Calculated properties

1. FeGePdSi (P21, No. 4): PET-OMat-S (machine-learned potential) (remark: without LO-TO splitting) highest zone-center phonon 382 cm⁻¹
2. AgOSY (I-4m2, No. 119), under 6 GPa pressure: HSE06 theoretical smallest direct gap 2.053 eV
3. B2O6PbSi (R-3, No. 148): PBEsol formation energy -2.32 eV per atom
4. cubic perovskite CuF3Rb: PBEsol volume 13.3 Å³ per atom
5. O4TiV (Cmmm, No. 65): PBEsol density of states within about 0.2 eV of the Fermi level 0.475 states/eV per atom, spin polarisation near the Fermi level 99.63 %, largest spin moment on one atom 1.067 μB
6. D019 GaTi3, -0.75% equibiaxial strain in (0001): PET-OMat-S (machine-learned potential) energy relative to the unstrained cell 1.477 meV/atom, mean in-plane stress, positive in tension -1.986 GPa
7. MoC2 (P6222): PET-MAD-S 1.6 (machine-learned potential) volume 8.9 Å³ per atom
8. Y2Sc3N5 (I4/mmm): MACE-MPA-0 (machine-learned potential) (remark: without LO-TO splitting) highest zone-center phonon 615 cm⁻¹
9. MnFeCo6 (Fm-3m), on the lattice of MnFePd6: r²SCAN magnetic moment 2.36 μB per atom
10. PtTe2 (P-3m1, No. 164): PBEsol volume 24.2 Å³ per atom; vs experiment: volume 24.43 Å³/atom (diffraction)
11. LaFeO3 (Pnma), +2.25% biaxial strain in the (010) plane: PBEsol density of states within about 0.4 eV of the Fermi level 0.546 states/eV per atom, spin polarisation near the Fermi level -58.92 %, largest spin moment on one atom 2.675 μB, mean in-plane stress, positive in tension 5.993 GPa; vs experiment: unstrained LaFeO3 (orthorhombic perovskite, Pnma): ordered moment 4.6 μB (for Fe)
12. B20 RuSi, -1.5% equibiaxial strain in (001): HSE06 (remark: doubtful: the step to a band edge, which was taken from another method's bands, may not hold here) theoretical band gap 0.60 eV; vs experiment: unstrained RuSi (P213): band gap 0.31 eV (activated resistivity)
13. HNb (I4/mmm, No. 139), -0.75% equibiaxial strain in (001): LDA density of states within about 0.2 eV of the Fermi level 0.556 states/eV per atom, mean Fermi velocity 4.644 10⁵ m/s
14. Co2Fe3Ni (P4/mmm, No. 123): WC (remark: doubtful: it includes the strain energy of another functional's geometry) formation energy 0.01 eV per atom
15. CdO2Sn, freestanding sheet: PBEsol (remark: doubtful) ionization energy 3.64 eV
16. Lu2O9Sc3Y (P3m1, No. 156): r²SCAN theoretical band gap 3.84 eV
17. AlGaMgSe4 (R3m): PBE formation energy -0.77 eV per atom
18. GdLaPd4 (F-43m, No. 216): r²SCAN (remark: doubtful) density of states within about 0.2 eV of the Fermi level 0.333 states/eV per atom, spin polarisation near the Fermi level 9.48 %
19. SSeZn2 (P3m1, No. 156): PBEsol bulk modulus 72 GPa
20. GeHf5N8 (I-4, No. 82): PET-OMat-S (machine-learned potential) elastic constant C44 71.11 GPa, Poisson's ratio (Hill average) 0.367
21. wurtzite CSi, [1-100]–[0001] shear strain: +2.25%: PBEsol (remark: without LO-TO splitting) highest zone-center phonon 826 cm⁻¹; vs experiment: unstrained CSi (3-layer polytype, F-43m): highest zone-centre phonon 795 cm⁻¹ (Raman)
22. Cr3Hf2N6Zr (Amm2, No. 38): rSCAN density of states within about 0.4 eV of the Fermi level 0.279 states/eV per atom, spin polarisation near the Fermi level 14.26 %, largest spin moment on one atom 2.866 μB
23. CrN3TiW (P-3m1, No. 164): WC density of states within about 0.4 eV of the Fermi level 0.500 states/eV per atom, spin polarisation near the Fermi level 10.95 %, largest spin moment on one atom 2.174 μB
24. Cu3Ge (Pm-3m): PBE elastic constant C44 48.09 GPa, Poisson's ratio (Hill average) 0.353, longitudinal speed of sound in a polycrystal 4.595 km/s, transverse speed of sound in a polycrystal 2.188 km/s, elastic Debye temperature 311.6 K